Simulation summary

WC+SOC run on orthorhombic Ag3Cu3Sn2 (Pmm2), +2% biaxial strain in the (001) plane finished: electronic DOS in a window of about ±0.2 eV centered on the Fermi energy = 0.268 states/eV per atom
HSE06@PBE run on cubic SiO2 (Fd-3m), -1.2% uniaxial strain along [111] finished: computed min. direct gap = 7.167 eV [lab value: unstrained SiO2 (P42/mnm): optical gap 8.75 eV (single crystal, 290 K, optical absorption threshold)]
GGA-PBE run on W3MoO12 (Pmm2), -1.6% biaxial strain in the (001) plane finished: distance from W to its farthest first-shell neighbor = 1.895 angstrom, strain along the (001) plane normal = 2.306 %
PBE+D3(BJ) run on GaS (P63mc) finished: calculated density = 3.928 g/cm^3, avg. NN distance r_NN = 2.341 angstrom, cell length a = 3.592 angstrom, c-axis lattice parameter = 30.81 angstrom, ⟨d⟩ from the S site to its 3 NNs = 2.341 angstrom [lab value: GaS (P63/mmc): density 3.86 g/cm³ (298 K)]
GGA-PBE run on TaVN2 (P3m1), at 4.5 GPa finished: electronic DOS in a window of about ±0.2 eV centered on the Fermi energy = 0.414 states/eV per atom, Fermi velocity averaged over the Fermi surface = 2.566 10⁵ m/s
GGA-PBE run on BaCu3O4 (Cmmm), +3% biaxial strain in the (001) plane finished: electronic DOS in a window of about ±0.2 eV centered on the Fermi energy = 0.411 states/eV per atom, E_strain = 26.42 meV/atom, average in-plane stress (σ_xx + σ_yy)/2 (tensile > 0) = 8.671 GPa
SevenNet-l3i5+D3(BJ) (machine-learned potential) run on tetragonal YScAl2O6 (I-42m) finished: mean atomic volume = 10 Å³/atom
GGA-PBEsol run on monoclinic K2MgHfO4 (C2/m), -1% uniaxial strain along [001] finished: CBM effective mass = 0.74 m_0
r²SCAN run on tetragonal SmMn2Si2 (I4/mmm), -3% biaxial strain in the (001) plane, other dimensions held finished: electronic DOS in a window of about ±0.2 eV centered on the Fermi energy = 1.320 states/eV per atom, DOS spin polarization near E_F = 43.95 %, highest spin magnetic moment among all atomic sites = 5.298 Bohr magnetons
GGA-PBE run on hexagonal InCuGa2O4 (P-6m2) (remark: without LO-TO splitting) finished: highest optical phonon frequency at Γ = 682 1/cm
HSE run on tetragonal ordered AlAs0.5Sb0.5 (P-4m2), on the lattice of Ga2AsSb finished: computed energy band gap = 1.3 eV
GGA-PBE run on monoclinic Cu2GaAlO4 (C2/m) finished: lowest zone-center optical phonon frequency (negative if imaginary) = 99.02 1/cm
GGA-PBEsol run on β-Cu2P2O7 (C2/m), -1% biaxial strain in the (100) plane (remark: not the ground state) finished: mean atomic volume = 11 Å³/atom [lab value: unstrained Cu2P2O7 (C2/m): volume 10.91 Å³/atom (diffraction)]
CHGNet 0.3.0+D3(BJ) (machine-learned potential) run on rhombohedral Ga4TeSe2S (R3m), -2.4% biaxial strain in the (0001) plane finished: E_strain = 6.413 meV/atom, average in-plane stress (σ_xx + σ_yy)/2 (tensile > 0) = -1.650 GPa
r²SCAN run on orthorhombic Co4HfTiGe4 (Cmmm) finished: electronic DOS in a window of about ±0.2 eV centered on the Fermi energy = 0.571 states/eV per atom
GGA-PBEsol run on Ruddlesden–Popper Li2SrTa2O7 (I4/mmm) finished: harmonic average of the effective mass of holes over crystal directions = 1.494 m_0